Calculated properties

We ran GW (G0W0 from PBE) on rhombohedral Fe3RuSi4 [R3] ((0001) in-plane biaxial strain of -1%) (remark: doubtful: the gap is so narrow that the bands may be crossed or inverted) and found that its calculated min. direct gap is 0.123 eV. We ran PBE+SOC on cubic AlGa3N4 [P-43m] and found that its calculated min. direct gap is 2.229 eV. In experiments on AlGa3N4 (alloy, P63mc), the band gap is 3.95 eV (film, 106 nm, 300 K, spectroscopic ellipsometry).